Computed values

* SrCa₃Li₂ [P4mm, no. 99]: HSE volume 38.5 Å³ per atom
* ZrTiGeS₆ [P3m1, no. 156]: r²SCAN+rVV10 volume 20.6 Å³ per atom
* InGa₃P₃As [Amm2, no. 38]: GGA-PBEsol volume 22.0 Å³ per atom
* Mg₂ZrO₄ [Pbam, no. 55]: r²SCAN volume 11.5 Å³ per atom
* TiWVC₃ [P3m1, no. 156]: PET-OMAD-S (machine-learned potential) volume 9.6 Å³ per atom
* Pb2SeTe [Pmmn]: DFT-LDA volume 30.6 Å³ per atom
* Ti₆SeO₅ [P6̄2m, no. 189]: HSE volume 10.7 Å³ per atom
* LuScB₂O₆ [R3̄, no. 148], +0.5% uniaxial strain along [0001]: CAM-B3LYP volume 10.7 Å³ per atom
* Ca2CuSi [Amm2]: LAK volume 24.6 Å³ per atom
* ilmenite cadmium metastannate: PET-OMat-S (machine-learned potential) volume 13.6 Å³ per atom
* 1T-NbTe2 [P-3m1], -1.5% uniaxial strain along [1-100]: r²SCAN+D3(BJ) volume 26.7 Å³ per atom [measured: unstrained NbTe2 (C2/m): volume = 26.20 Å³/atom (diffraction)]
* Mg₂Zn₂S₃Se [P3m1, no. 156]: GGA-PBEsol volume 21.7 Å³ per atom
* RhPt₅ [C2/m, no. 12]: PET-MAD-S 1.6 (machine-learned potential) volume 15.1 Å³ per atom
* L12 PdCu₃ [Pm3̄m, no. 221]: DFT-LDA volume 11.9 Å³ per atom [measured: volume = 12.56 Å³/atom (diffraction)]
* Cs₂Nb₂TeSSe₄ [P1, no. 1]: PET-MAD-S 1.6 (machine-learned potential) volume 34.1 Å³ per atom
* MgLiCuSnS₄ [I4̄, no. 82]: r²SCAN volume 21.3 Å³ per atom
* B₄N₂PAs [P3m1, no. 156]: GFN1-xTB (tight binding) volume 9.4 Å³ per atom
* CaCdAsH [P6₃mc, no. 186], +1.5% uniaxial strain along [11-20]: HSE volume 20.6 Å³ per atom
* Rh₂CdHg₃ [Cmmm, no. 65], +1.5% uniaxial strain along [010]: PET-OMat-S (machine-learned potential) volume 18.8 Å³ per atom
* LuMoO₄Br [P1̄, no. 2], +1.6% uniaxial strain along [001]: GGA-PBEsol volume 17.1 Å³ per atom
* cobalt digermanide (CoGe₂) [Fm3̄m, no. 225]: PET-OMat-S (machine-learned potential) volume 15.1 Å³ per atom
* Mo₂O₂BrCl₇ [P1, no. 1]: HSE06+D3(BJ) volume 23.5 Å³ per atom
* AlInV₂O₈ [C2/m, no. 12]: PET-OMAD-S+D3(BJ) (machine-learned potential) volume 11.9 Å³ per atom
* KAgH2 [C2/m]: vdW-DF-cx volume 18.3 Å³ per atom
* NbRh [Pm3̄m, no. 221]: HSE volume 15.8 Å³ per atom [measured: NbRh (P4/mmm): volume = 15.38 Å³/atom (diffraction)]
* Si₃CGe₂ [I4̄m2, no. 119], -2.4% uniaxial strain along [110]: PET-OMAD-S (machine-learned potential) volume 16.8 Å³ per atom
* Cu₂PtNi [Pmmm, no. 47]: GGA-PBEsol volume 12.1 Å³ per atom
* BaGaSi [P6̄m2, no. 187]: rev-vdW-DF2 volume 26.9 Å³ per atom
* NaLa₂TaO₆ [P2₁/c, no. 14], -1.6% biaxial strain in the (010) plane: HSE volume 13.7 Å³ per atom
* In8PAs6Sb [R3m]: PET-OMat-S (machine-learned potential) volume 30.1 Å³ per atom
* TaNbC2 [R3m]: SevenNet-0 (machine-learned potential) volume 11.6 Å³ per atom
* TaRhPt₂ [P4/mmm, no. 123]: GGA-PBEsol volume 15.0 Å³ per atom